First-principles data

* orthorhombic Be1 Cd1 Se2 (space group Pmc2₁, orthorhombic): r2SCAN0 theoretical Eg^dir 3.484 eV
* trigonal Cu2 Sn3 (space group P3̄m1, trigonal): DFT-HSE06 near-Fermi-level density of states (DOS, window half-width ≈ 0.2 eV) 0.378 states/eV per atom
* trigonal Cu1 Ga2 Pd2 Sc1 (space group P3̄m1, trigonal): N12 (remark: doubtful: it includes the strain energy of another functional's geometry) ΔHf -0.65 eV per atom
* Zr3B4 (space group Immm): r2SCAN+D3(BJ)-ATM near-Fermi-level density of states (DOS, window half-width ≈ 0.2 eV) 0.435 states/eV per atom
* tetragonal Cr1 Sb8 W3 (space group P422, tetragonal): DFT-PBEsol (remark: not the ground state) ΔE_mix vs. I4/mcm CrSb₂ and I4/mcm WSb₂ -5.382 meV per atom, Poisson's ratio (Voigt–Reuss–Hill average) 0.305, longitudinal sound speed in the polycrystalline material 4.216 km/s, polycrystalline transverse sound velocity 2.234 km/s, θD^el 272.4 K
* trigonal C1 N4 V2 Zr3 (space group P3m1, trigonal): optB86b-vdW theoretical E_gap 0.00 eV
* orthorhombic Cu2 Mg1 Se2 Si1 Te2 (space group Fmm2, orthorhombic): HISS theoretical Eg^dir 1.947 eV, mh* (harmonic average over directions) 0.379 m₀
* tetragonal Au1 Cu1 In4 (space group P4/mmm, tetragonal): HSEsol+SOC theoretical E_gap 0.00 eV
* orthorhombic Ni1 W2 (space group Cmmm, orthorhombic): DFT-r2SCAN near-Fermi-level density of states (DOS, window half-width ≈ 0.2 eV) 0.695 states/eV per atom
* Fr2RbBiH5F (space group I4mm): DFT-r2SCAN (remark: doubtful: the cell and its end members may not have kept one structure) ΔE_mix vs. Fm3̄m Fr₂RbBiF₆ and Fm3̄m Fr₂RbBiH₆ -14.32 meV per atom
* orthorhombic C1 Ge5 Sn2 (space group Cmm2, orthorhombic): DFT-r2SCAN lattice constant a 7.905 Å, cell length b 7.998 Å, unit-cell parameter c 5.668 Å, density ρ 5.678 g/cm3, mean nearest-neighbor separation 2.297 Å, shortest center-to-vertex distance in the Ge coordination polyhedron 2.133 Å
* WTiSiN (space group Pmm2): DFT-PBEsol near-Fermi-level density of states (DOS, window half-width ≈ 0.2 eV) 0.342 states/eV per atom, mean magnitude of the group velocity on the Fermi surface 4.263 10⁵ m/s, Voigt–Reuss–Hill shear modulus 107.2 GPa, Hill-averaged Young's modulus 279.2 GPa, ħω_p (directional average) 3.910 eV, direction-averaged ρλ 15.83 10⁻¹⁶ Ω m²
* Nb3Mo5 (space group C2): r2SCAN+SOC theoretical E_gap 0.00 eV
* rhombohedral Co3 Si2 (space group R3̄m, rhombohedral): MACE-MPA-0 (machine-learned potential) lowest optical-branch frequency at the BZ center (negative for an imaginary mode) 70.67 1/cm
* Sn2CuIn (space group P4/mmm): DFT-PBEsol near-Fermi-level density of states (DOS, window half-width ≈ 0.2 eV) 0.430 states/eV per atom, Voigt–Reuss–Hill shear modulus 4.27 GPa, Hill-averaged Young's modulus 12.53 GPa, elastic stiffness constant C11 67.06 GPa, elastic stiffness constant C12 66.75 GPa, elastic stiffness constant C13 58.87 GPa
* tetragonal In2 S2 Se1 (space group I4₁md, tetragonal): PET-OMat-S (machine-learned potential) ΔHf -0.54 eV per atom
* In2B4P3Sb3 (space group P3m1): rVV10 theoretical E_gap 0.00 eV
* La2Pd2O3N (space group Fmmm): DFT-PBEsol ΔHf -1.67 eV per atom
* rhombohedral Cd1 Se1 Te1 Zn1 (space group R3m, rhombohedral), under biaxial strain of +0.8% in the (101̄0) plane: DFT-r2SCAN strain-induced change in total energy 0.780 meV per atom, half-trace of the in-plane stress tensor (compression negative) 0.659 GPa
* hexagonal Mg1 Pd2 Zr1 (space group P6₃/mmc, hexagonal): optB86b-vdW near-Fermi-level density of states (DOS, window half-width ≈ 0.2 eV) 0.644 states/eV per atom
* trigonal Bi2 Ge1 K2 Sn1 (space group P3m1, trigonal): TASK mh* (harmonic average over directions) 0.408 m₀
* wurtzite-derived Mg₂PN₃, ε_[001] = +1%, uniaxial: MACE-MPA-0 (machine-learned potential) V/N 11.1 A^3/atom [observed: unstrained Mg2PN3 (Cmc21): volume 10.87 Å³/atom (diffraction)]
* orthorhombic Ga1 Sn1 Sr2 (space group Amm2, orthorhombic): DFT-r2SCAN V/N 33.0 A^3/atom
* cubic Fe1 In1 Rh2 (space group Fm3̄m, cubic): DFT-r2SCAN V/N 14.9 A^3/atom
* triclinic F2 Nb1 S2 (space group P1̄, triclinic): DFT-r2SCAN (remark: doubtful: it includes the strain energy of another functional's geometry) ΔHf -2.00 eV per atom
* trigonal Be1 Te4 Zn3 (space group P3m1, trigonal): SevenNet-0 (machine-learned potential) (remark: without LO-TO splitting) highest optical phonon frequency at Γ 428 1/cm
* tetragonal Al3 Ca1 Zn1 (space group I4mm, tetragonal): DFT-PBEsol in-plane ρλ product 15.43 10⁻¹⁶ Ω m², product of resistivity and electron mean free path along the c direction 66.17 10⁻¹⁶ Ω m², Poisson's ratio (Voigt–Reuss–Hill average) 0.197, longitudinal sound speed in the polycrystalline material 6.451 km/s, polycrystalline transverse sound velocity 3.964 km/s, θD^el 484.6 K
* tetragonal B2 La1 Ru1 Zn1 (space group I4̄m2, tetragonal): DFT-HSE06 theoretical E_gap 0.00 eV
* rhombohedral Cd3 Mg1 Se1 Te3 (space group R3m, rhombohedral): DFT-PBEsol elastic stiffness constant C13 29.40 GPa, elastic stiffness constant C33 69.92 GPa, elastic stiffness constant C44 11.78 GPa, Poisson's ratio (Voigt–Reuss–Hill average) 0.352, longitudinal sound speed in the polycrystalline material 3.371 km/s, polycrystalline transverse sound velocity 1.610 km/s
* elpasolite Cs₂AgBiCl₆: DFT-PBEsol V/N 30.4 A^3/atom [observed: volume 31.43 Å³/atom (293 K, diffraction)]
* monoclinic Bi2 Se3 (space group P2₁/m, monoclinic): DFT-PBEsol ΔHf -0.34 eV per atom [observed: Bi2 Se3 (tetradymite type, R-3m): formation enthalpy -140 kJ/mol, or -0.29 eV/atom (273 K)]
* tetragonal Al1 Cu2 In1 Te4 (space group I4̄, tetragonal): BEEF-vdW ΔHf -0.30 eV per atom